Simulation summary

CoIr (No. 123) was studied in PBEsol, where its cell volume per atom equals 12 Å³ per atom.
Mg2GeSnN4 (No. 7) was studied in LDA, where its cell volume per atom equals 13 Å³ per atom.
In3GaP4 (No. 215) was studied in PET-MAD-S 1.6 (machine-learned potential), where its cell volume per atom equals 24 Å³ per atom.
In4AlGaAs6 (C222) was studied in PBE, where its cell volume per atom equals 28 Å³ per atom.
Within PET-OMat-S (machine-learned potential), rhombohedral AlF3 is found to have a cell volume per atom of 12 Å³ per atom. Experimentally, it has a volume of 10.90 Å³/atom (diffraction).
InGaSbAs (P3m1) was studied in LDA, where its cell volume per atom equals 28 Å³ per atom.
Cd2HgZn5S8 (No. 6) was studied in PBE+D3(BJ), where its cell volume per atom equals 21 Å³ per atom.
PbTaSi2C2Ge2 (P2) was studied in PET-MAD-S 1.6 (machine-learned potential), where its cell volume per atom equals 18 Å³ per atom.
VMnB8 (P2/m) was studied in PBE, where its cell volume per atom equals 7 Å³ per atom.
Within r²SCAN, Li2HCl (R-3m) is found to have a cell volume per atom of 13 Å³ per atom.
D019 YAl3 (No. 194) was studied in PBE, where its cell volume per atom equals 20 Å³ per atom.
Within GFN1-xTB (tight binding), Al2PAs (No. 115) is found to have a cell volume per atom of 21 Å³ per atom.
Within PBE, Fe2Si (No. 164) is found to have a cell volume per atom of 11 Å³ per atom.
In (No. 194) was studied in PBEsol, where its cell volume per atom equals 25 Å³ per atom. When In (I4/mmm) is measured, the volume is 26.14 Å³/atom (diffraction).
Within LDA, HfWO5 (No. 6) is found to have a cell volume per atom of 13 Å³ per atom.
Si3C (No. 44) was studied in Tersoff (force field), where its cell volume per atom equals 14 Å³ per atom.